{"compound": "NaSi3BO8", "space_group": "P-1", "method": "vdW-DF3-opt2, Reuss's bound, as under hydrostatic pressure", "bulk modulus B_0 [GPa]": 70, "measured": "bulk modulus = 69.8 GPa (triclinic feldspar, B ordered in T1o, single crystal, 300 K, high-pressure single-crystal X-ray diffraction)"}
{"compound": "BiAgCs₂Br₆ double perovskite", "method": "PBE+D3", "bulk modulus B_0 [GPa]": 24, "measured": "bulk modulus = 27.3 GPa"}
{"compound": "hcp Cd", "method": "OFR2, Reuss's bound, as under hydrostatic pressure", "bulk modulus B_0 [GPa]": 44, "measured": "bulk modulus = 46.74 GPa (hexagonal close-packed)"}
{"compound": "brucite MgO₂H₂", "space_group": "P3̄m1, trigonal", "method": "r2SCAN+D3, Reuss's bound, as under hydrostatic pressure", "bulk modulus B_0 [GPa]": 56, "measured": "bulk modulus = 39.6 GPa (brucite (CdI2-type, trigonal), 300 K, synchrotron powder X-ray diffraction under pressure)"}
{"compound": "BaMnF4", "space_group": "Cmc21", "method": "revPBE, Reuss's bound, as under hydrostatic pressure", "bulk modulus B_0 [GPa]": 45}
{"compound": "CrPdO₂ delafossite", "method": "PBE, Reuss's bound, as under hydrostatic pressure", "bulk modulus B_0 [GPa]": 154}
{"compound": "tetragonal NaBH₄", "space_group": "P4₂/nmc, tetragonal", "method": "BEEF-vdW", "bulk modulus B_0 [GPa]": 19, "measured": "bulk modulus = 22.2 GPa (tetragonal)"}
{"compound": "monoclinic CsH₂PO₄", "space_group": "P2₁/m, monoclinic", "method": "vdW-DF-cx", "bulk modulus B_0 [GPa]": 23}